alpha-LiGaSiO4: theory against experiment

Volume: calculated: DFT-r2SCAN 11.62 Å³/atom | expt.: 11.64 Å³/atom (diffraction)